Q: What does DFT-PBEsol give for a two-dimensional structure of Mo2Te3S (remark: doubtful)?
A: The E_vac − E_VBM is 5.22 eV.

Q: What does DFT-PBEsol give for a sheet of Zr3Cl4F2 (+1.5% uniaxial strain in its plane, at right angles to a shortest lattice vector)?
A: The calculated lowest direct bandgap is 1.195 eV.

Q: What does PBE0@PBE give for MgZnAl4O8 in F-43m?
A: The calculated lowest direct bandgap is 7.134 eV.

Q: What does DFT-PBE give for beta-TaNO in P21/c (+3% uniaxial strain along [100])?
A: The conduction-band effective mass is 1.16 m_0.

Task: estimate the DFT-PBEsol result for Cd2ZnS2Se in I-4m2, tetragonal (biaxially strained by -0.5% in the (001) plane).
Answer: (001) out-of-plane strain 0.682 %

Experimentally, GaN (wurtzite, P63mc) has a band gap of 3.5 eV (300 K).
Q: What does rev-vdW-DF2 give for GaN in P63/mmc, hexagonal?
A: The calculated band gap is 1.32 eV.

Q: What does optB86b-vdW give for LaYAl2O6 in I-42m, tetragonal (-1.5% [001] uniaxial strain) (remark: doubtful)?
A: The hole effective mass (harmonic mean over directions) is 1.196 m_0.

Q: What does DFT-PBEsol give for La2Ni7 in R-3m, rhombohedral (+2% (0001) biaxial strain, out-of-plane dimension fixed)?
A: The density of states within about 0.4 eV of the Fermi energy is 0.965 states/eV per atom, the E_strain is 10.36 meV per atom and the mean biaxial stress (tension positive) is 5.765 GPa.

Q: What does DFT-PBE give for MnGe3S2Se2 in Imm2, orthorhombic (biaxially strained by +3% in the (001) plane)?
A: The average volume per atom is 21.9 Å³/atom.

Q: What does DFT (LDA) give for cubic HfO2 in Fm-3m, cubic (external pressure of 9 GPa)?
A: The hole effective mass (harmonic mean over directions) is 0.708 m_0.

Experimentally, Li2GeO3 (Cmc21) has a = 9.634, b = 5.481, c = 4.843 Å (diffraction, on the paper's own axes). Experimentally, unstrained Li2GeO3 (orthorhombic, Cmc21) has a density of 3.53 g/cm³.
Q: What does DFT-PBEsol give for Li2GeO3 in Cmc21, orthorhombic (biaxially strained by -0.8% in the (001) plane)?
A: The unit-cell edge length a is 9.535 Å, the length of lattice vector b is 5.421 Å, the c-axis length is 4.883 Å, the density ρ is 3.540 g/cc, the ⟨dNN⟩ is 1.804 Å and the min. Li–1NN distance is 1.917 Å.

Task: estimate the DFT-PBE result for EuTa2O6 in P4/mmm, tetragonal (biaxially strained by -0.8% in the (001) plane).
Answer: unit-cell edge length a 3.935 Å, c-axis length 8.043 Å, density ρ 8.130 g/cc, ⟨dNN⟩ 2.056 Å, min. O–1NN distance 1.926 Å and maximum distance from O to its first-shell neighbors 2.095 Å